Computed values

GLLB-SC run on trigonal Ga₃AlN₄ [P3m1, No. 156], -1.6% axial strain in the [0001] direction finished: m_h* (harmonic average over directions) = 0.621 m₀
r²SCAN run on C7H6N2 [P21], at 1 GPa (remark: doubtful) finished: m_h* (harmonic average over directions) = 5.324 m₀
HSE06+D3 run on monoclinic C₁₄H₂₄Pb₂ [C2/m, No. 12] (remark: doubtful) finished: m_h* (harmonic average over directions) = 3.194 m₀
mBJ run on monoclinic HAlSeO₅ [C2/c, No. 15] (remark: doubtful) finished: m_h* (harmonic average over directions) = 3.711 m₀
mBJ run on orthorhombic PbS [Cmcm, No. 63] finished: m_h* (harmonic average over directions) = 0.271 m₀ [expt.: PbS (Fm-3m): hole mass 0.1 m_e (approximate)]
MS0 run on orthorhombic GeSiO₄ [Fdd2, No. 43] finished: m_h* (harmonic average over directions) = 2.372 m₀
r2SCAN+D3(BJ)-ATM run on cubic K₃AsS₄ [I4̄3m, No. 217] finished: m_h* (harmonic average over directions) = 1.472 m₀
GFN1-xTB (tight binding) run on orthorhombic ZrS₃ [Cmcm, No. 63] (remark: doubtful: it relaxed to a cell whose proportions differ from the given one's by over 8%) finished: m_h* (harmonic average over directions) = 1.709 m₀ [expt.: ZrS3 (P21/m): hole mass 0.87 m_e (along b, nano-ARPES)]
rVV10 run on monoclinic C₁₀H₁₀O₂S₂ [C2/c, No. 15], (010) in-plane biaxial strain of -0.75% (remark: doubtful) finished: m_h* (harmonic average over directions) = 3.569 m₀
r²SCAN run on trigonal CsInSnF₆ [P312, No. 149] (remark: doubtful) finished: m_h* (harmonic average over directions) = 3.662 m₀
r²SCAN run on monoclinic Ca₂WSeO₈ [P2/c, No. 13], +2.25% axial strain in the [100] direction finished: m_h* (harmonic average over directions) = 2.347 m₀, elastic strain energy = 1.867 meV per atom, σ (uniaxial, tension positive) = 2.298 GPa
r²SCAN run on orthorhombic NaAu₃ZrSe₂S₂ [Cmm2, No. 35] finished: m_h* (harmonic average over directions) = 0.525 m₀, median of the optical transition energies = 4.068 eV